Crystal, Symmetry, System, measured, Functional, Remark, Result
tetragonal AgBSe₃Zn, I4̄, -, -, r²SCAN+rVV10, -, magnetization M 0.00 μ_B/atom
tetragonal Cr₂Si₂Sm, I4/mmm, "double counting: fixed, bands: r2scan, kelvin: 600", -, "r²SCAN+DMFT at 600 K with a fixed double counting, paramagnetic", 4f levels left out; 4f moments left out, paramagnetic DMFT band gap 0.0 eV; DMFT instantaneous local magnetic moment 2.68 μ_B
monoclinic Al₃S₆Y, P2₁/c, -, -, r²SCAN+rVV10, -, atomic volume 18.4 Å³/atom
Li3ScP2, P-3m1, -, -, r2SCAN, -, magnetization M 0.00 μ_B/atom
monoclinic As₃Sc₃Sr, P2₁/m, -, -, r2SCAN, -, density 4.31 g/cc; decomposition energy (negative if stable) 120 meV per atom; crystal binding energy relative to isolated atoms 4.51 eV/atom; total density of states (TDOS) at E_F 0.48 per eV per atom
trigonal Li₂SiF₆ (lithium silicofluoride), P321, -, formation enthalpy = -2880 kJ/mol (298.15 K), r2SCAN, -, enthalpy of formation -3.38 eV/atom
GeBr4, P-1, no spin, "GeBr4 (P21/c): volume = 34.68 Å³/atom (93 K, diffraction)", r²SCAN+rVV10, -, atomic volume 33.5 Å³/atom
tetragonal GeS₅V₂, P4̄m2, -, -, "PET-OMat, harmonic, on a structure that the potential relaxed and DFT didn't", -, "lowest Γ-point optical phonon frequency from a machine-learned potential (negative if imaginary) 27 cm^-1; highest Γ-point phonon frequency without LO-TO splitting (machine-learning potential) 467 cm^-1; lowest cell-doubling zone-boundary phonon frequency (MLIP, imaginary modes shown as negative) 12 cm^-1; largest imaginary phonon frequency from a machine-learning potential (given as negative, 0 if none) 0 cm^-1; highest phonon wavenumber calculated with a machine-learning force field 467 cm^-1; mean phonon frequency ⟨ω⟩ (MLIP) 237 cm^-1"
orthorhombic Fe₂Ge, Pbcm, ISPIN = 1, -, r2SCAN, -, density 8.98 g/cc; crystal binding energy relative to isolated atoms 3.86 eV/atom; total density of states (TDOS) at E_F 1.724 per eV per atom
monoclinic MoN₅Y₃, P2₁/m, -, -, HSE06, -, enthalpy of formation -1.32 eV/atom
monoclinic AgBr₃Sn, Cm, -, -, r²SCAN+rVV10, -, atomic volume 30.1 Å³/atom
tetragonal Ga₂PRh₄, P4/mmm, -, -, r2SCAN, -, enthalpy of formation -0.65 eV/atom
monoclinic Br₂Cl₄ORu₂, Cm, (301̄)-oriented surface, -, r²SCAN+rVV10, may be polar, surface formation energy 0.16 J/m²
hexagonal Co₃W, P6̄m2, (101̄2)-oriented surface, -, r2SCAN, -, surface formation energy 2.23 J/m²
rhombohedral Cd₄HgTe₅, R3m, -, "Cd4HgTe5 (alloy, F-43m): band gap = 1.05 eV (300 K, optical transmission)", "HSE06, with r²SCAN's spin-orbit correction", -, calculated energy gap of the cell's light-absorbing material 0.88 eV
monoclinic Fe₂O₇V₂, C2/c, -, -, r²SCAN+U, -, bulk modulus K 61 GPa
Sr2ScO3, Immm, -, -, r²SCANh, -, atomic volume 16.0 Å³/atom
hexagonal InMo₂N₃, P6̄m2, -, -, r²SCAN+rVV10, -, enthalpy of formation -0.52 eV/atom
monoclinic Bi₂C, P2/m, -, -, HSE06+D3, -, magnetization M 0.00 μ_B/atom
Co4AgZn5, P4/mmm, -, -, PBEsol, -, calculated electronic band gap 0.00 eV
GaSnSe2, P3m1, (11-21) surface, -, r²SCAN+rVV10, may be polar, surface formation energy 0.53 J/m²
marcasite cobalt disulphide, -, "j: 0.44, double counting: fixed, bands: r2scan, kelvin: 600", -, r²SCAN+DMFT at 600 K with J = 0.44 eV and a fixed double counting, -, share of the density of states projected onto magnetic ions at the poorer gap edge in dynamical mean-field theory (0 if there is no gap or a wide band sets it) 0.00 %
monoclinic AuGaSe₃Sr, C2/m, -, -, r2SCAN, -, density 6.21 g/cc; crystal binding energy relative to isolated atoms 3.66 eV/atom
triclinic Cu₃HfO₅, P1̄, -, -, r2SCAN, -, highest magnetic moment on any atom 0.61 μ_B; magnetic polarization J 0.00 T; E(lowest non-FM order) − E(FM) -42 meV per magnetic atom